Computed values

## orthorhombic GaAlB₂P₄ [Amm2], (001) in-plane biaxial strain of -3%, no out-of-plane cell relaxation
DFT-r2SCAN results
remark: without LO-TO splitting
highest zone-center phonon frequency: 717 cm⁻¹

## hexagonal MgRhZn [P-62m]
PET-MAD-S 1.6 (machine-learned potential) results
remark: without LO-TO splitting
highest zone-center phonon frequency: 268 cm⁻¹

## AgIn2AsS2 [I-4m2], at 4 GPa
DFT-HSE06 results
remark: without LO-TO splitting
highest zone-center phonon frequency: 320 cm⁻¹

## α-AgGaO2 [R-3m], -1% uniaxial strain along [11-20]
DFT-r2SCAN results
remark: without LO-TO splitting
highest zone-center phonon frequency: 673 cm⁻¹
expt.: unstrained AgGaO2 (3-layer polytype, R-3m): highest zone-centre phonon = 674 cm⁻¹ (powder, Raman)

## monoclinic K₂GeBr₄ [C2/m], in the K₂SnBr₄ lattice
DFT-r2SCAN results
remark: without LO-TO splitting
highest zone-center phonon frequency: 139 cm⁻¹

## trigonal TiPt₂S₂Se₄ [P3m1]
r2SCAN+D3(BJ) results
remark: without LO-TO splitting
highest zone-center phonon frequency: 331 cm⁻¹

## LaYMo2N6 [Pm], +2.4% uniaxial strain along [001], other dimensions held
DFT-PBEsol results
remark: without LO-TO splitting
highest zone-center phonon frequency: 922 cm⁻¹

## La2Rh [P-3m1]
PET-OMat-S (machine-learned potential) results
remark: without LO-TO splitting
highest zone-center phonon frequency: 132 cm⁻¹

## Cd4SSe2Te [P-4m2], at 4 GPa
PBEsol+D3(BJ)-ATM results
remark: without LO-TO splitting
highest zone-center phonon frequency: 298 cm⁻¹

## tetragonal AgInSn₂ [P4/mmm]
DFT-r2SCAN results
remark: without LO-TO splitting
highest zone-center phonon frequency: 102 cm⁻¹

## monoclinic HfMoSn₂S₈ [C2/m]
DFT-PBEsol results
remark: without LO-TO splitting
highest zone-center phonon frequency: 337 cm⁻¹

## tetragonal Sr₂SeF₂ [I4/mmm]
PET-MAD-S 1.6 (machine-learned potential) results
remark: without LO-TO splitting
highest zone-center phonon frequency: 324 cm⁻¹

## orthorhombic LaSc₂AlN₄ [Pmmm], in the YSc₂AlN₄ lattice
DFT-PBEsol results
remark: without LO-TO splitting
highest zone-center phonon frequency: 664 cm⁻¹

## inverse Heusler Mn₂RuSn, (111) in-plane biaxial strain of -1%
SevenNet-l3i5 (machine-learned potential) results
remark: without LO-TO splitting
highest zone-center phonon frequency: 216 cm⁻¹

## orthorhombic NiSi [Pmmn], sheared by +1.5% between the [010] and [100] axes
DFT-HSE06 results
remark: without LO-TO splitting
highest zone-center phonon frequency: 420 cm⁻¹
expt.: NiSi (Pnma): highest zone-centre phonon = 398 cm⁻¹ (film, Raman scattering at room temperature)

## monoclinic NbNi₃Al₄ [Pm]
DFT-r2SCAN results
remark: without LO-TO splitting
highest zone-center phonon frequency: 421 cm⁻¹